Computed values

| compound | space group | experiment | functional | remark | result |
|---|---|---|---|---|---|
| CrFe5Tl2 | I4/mmm | - | PET-OMat-S (machine-learned potential) | - | G_H 34.45 GPa; Hill-averaged Young's modulus 91.86 GPa; C11 157.1 GPa; C12 34.79 GPa; C13 75.75 GPa; C33 143.0 GPa |
| orthorhombic MnV | Imma | - | PET-OMat-S (machine-learned potential) | - | G_H 99.56 GPa; Hill-averaged Young's modulus 257.3 GPa; Hill-averaged Poisson ratio 0.292; isotropic aggregate V_P 6.772 km/s; S-wave velocity of the polycrystalline material 3.670 km/s; Debye temperature from elastic constants 534.1 K |
| rhombohedral Na3SeTaTe3 | R3m | - | PET-OMat-S (machine-learned potential) | - | G_H 4.41 GPa; Hill-averaged Young's modulus 12.14 GPa; C11 21.62 GPa; C12 14.13 GPa; C13 11.61 GPa; C33 29.32 GPa |
| tetragonal manganese(II) telluride | I4/m | MnTe (F-43m): Young's modulus 34 GPa (film, nanoindentation on the) | SevenNet-l3i5 (machine-learned potential) | doubtful: the cell is unstable against strain in DFT | G_H 11.60 GPa; Hill-averaged Young's modulus 30.31 GPa; C11 34.54 GPa; C12 14.48 GPa; C13 18.43 GPa; C33 83.72 GPa |
| monoclinic Co8Pt3 | C2/m | - | SevenNet-0 (machine-learned potential) | - | G_H 46.98 GPa; Hill-averaged Young's modulus 129.7 GPa; Hill-averaged Poisson ratio 0.381; isotropic aggregate V_P 4.349 km/s; S-wave velocity of the polycrystalline material 1.908 km/s; Debye temperature from elastic constants 277.4 K |
| tetragonal MnNb2Zr | P4/mmm | - | SevenNet-l3i5 (machine-learned potential) | - | G_H 28.11 GPa; Hill-averaged Young's modulus 79.03 GPa; C11 187.6 GPa; C12 110.2 GPa; C13 121.9 GPa; C33 172.0 GPa |
| hexagonal zinc(II) sulfide | - | shear modulus 33.3 GPa (single crystal), Young's modulus 87.3 GPa (single crystal), C11 131.2 GPa, C12 60 GPa (single crystal, ultrasonic), C13 45 GPa (wurtzite (2H), single crystal, 298 K) | PBEsol | - | G_H 34.01 GPa; Hill-averaged Young's modulus 89.22 GPa; C11 126.6 GPa; C12 60.07 GPa; C13 46.67 GPa |
| orthorhombic Al5InPd3Ru3 | Cmm2 | - | PET-OMAD-S (machine-learned potential) | - | G_H 80.62 GPa; Hill-averaged Young's modulus 209.4 GPa; Hill-averaged Poisson ratio 0.299; isotropic aggregate V_P 5.725 km/s; S-wave velocity of the polycrystalline material 3.066 km/s; Debye temperature from elastic constants 422.2 K |
| Cs4Au2PBi | Amm2 | - | MACE-MPA-0 (machine-learned potential) | - | G_H 3.86 GPa; Hill-averaged Young's modulus 10.52 GPa; Hill-averaged Poisson ratio 0.363; isotropic aggregate V_P 1.770 km/s; S-wave velocity of the polycrystalline material 0.821 km/s; Debye temperature from elastic constants 79.03 K |
| tetragonal PSU | P4/nmm | - | SevenNet-l3i5 (machine-learned potential) | - | G_H 54.97 GPa; Hill-averaged Young's modulus 134.4 GPa; C11 180.3 GPa; C12 68.72 GPa; C13 30.95 GPa; C33 127.4 GPa |
| Ca2VO4 | I4/mmm | - | HSE06 | - | G_H 86.54 GPa; Hill-averaged Young's modulus 218.0 GPa; C11 281.6 GPa; C12 53.24 GPa; C13 98.26 GPa; C33 306.9 GPa |
| MgMn2NbO6 | P1 | - | HSE06 | - | G_H 65.61 GPa; Hill-averaged Young's modulus 172.4 GPa; largest local spin magnetic moment μ_spin 4.338 μ_B; Hill-averaged Poisson ratio 0.314; isotropic aggregate V_P 7.033 km/s; S-wave velocity of the polycrystalline material 3.662 km/s |